Calculated properties

[r2SCAN] Ba6Pt2PdAu (R3, no. 146): lattice constant a = 7.911 Å, lattice constant c = 22.41 Å
[HSE06] hexagonal La2O3 (P-3m1, no. 164), sulfur substitutional on oxygen (SO) (6-fold site), 1-in-18 replacement: lattice constant a = 3.944 Å, lattice constant c = 6.282 Å, mean distance from the doped site to its 6 nearest neighbours = 2.902 Å, change in volume per atom = 3.659 %
[r2SCAN] Pd5Al3 (Pbam, no. 55), gold substitutional on palladium (AuPd) (next to 5 Al and 7 Pd), 1-in-20 replacement: lattice constant a = 5.381 Å, lattice constant b = 10.55 Å, lattice constant c = 4.056 Å, mean distance from the doped site to its 12 nearest neighbours = 2.779 Å, change in volume per atom = 0.676 %
[r2SCAN] CaAuBi (Cmc21, no. 36): lattice constant a = 4.806 Å, lattice constant b = 8.323 Å, lattice constant c = 7.859 Å
[HSE06] Bi6TeO12 (R-3, no. 148): lattice constant a = 10.58 Å, lattice constant c = 9.315 Å
[r2SCAN] NbAs2 (C2/m, no. 12): lattice constant a = 9.371 Å, lattice constant b = 3.416 Å, lattice constant c = 7.835 Å, density = 7.386 g/cm³, mean distance to the nearest neighbour = 2.608 Å, β of the conventional cell = 119.5 °; vs experimental value: a = 9.354, b = 3.381, c = 7.799 Å (on the paper's own axes), density 7.41 g/cm³ (monoclinic)
[r2SCAN] TiTa2NiAl8 (Fmmm, no. 69): lattice constant a = 7.823 Å, lattice constant b = 7.833 Å, lattice constant c = 23.93 Å, density = 6.200 g/cm³, mean distance to the nearest neighbour = 2.692 Å, mean distance from Ti to its 12 nearest neighbours = 2.783 Å
[r2SCAN] CsCl-type MnPd, silver substitutional on manganese (AgMn), 12.5% Ag doping (remark: not the ground state): lattice constant a = 3.118 Å, mean distance from the doped site to its 8 nearest neighbours = 2.747 Å, change in volume per atom = 0.818 %
[r2SCAN] TaPt (P4/nmm), Pd substituting for Pt, 1 in 16: lattice constant a = 3.341 Å, lattice constant c = 5.977 Å, mean distance from the doped site to its 14 nearest neighbours = 2.963 Å, change in volume per atom = -0.122 %
[PBEsol] Ti4MnSe8 (R-3m), Sb substituting for Se (3-fold site), 1 in 16: lattice constant a = 7.000 Å, lattice constant c = 18.79 Å, mean distance from the doped site to its 3 nearest neighbours = 2.794 Å, change in volume per atom = 0.226 %
[r2SCAN] Ga2O3 (P63/mmc, no. 194), aluminum substitutional on gallium (AlGa) (6-fold site), 1-in-16 replacement: lattice constant a = 3.148 Å, lattice constant c = 11.88 Å, mean distance from the doped site to its 6 nearest neighbours = 1.998 Å, change in volume per atom = -0.617 %
[r2SCAN] YbH2O2Cl (P21/m, no. 11): lattice constant a = 6.178 Å, lattice constant b = 3.550 Å, lattice constant c = 6.616 Å, density = 5.755 g/cm³, mean distance to the nearest neighbour = 1.445 Å, β of the conventional cell = 105.3 °; vs experimental value: a = 6.173, b = 3.526, c = 6.541 Å (single crystal, 141 K, single-crystal X-ray diffraction, on the paper's own axes)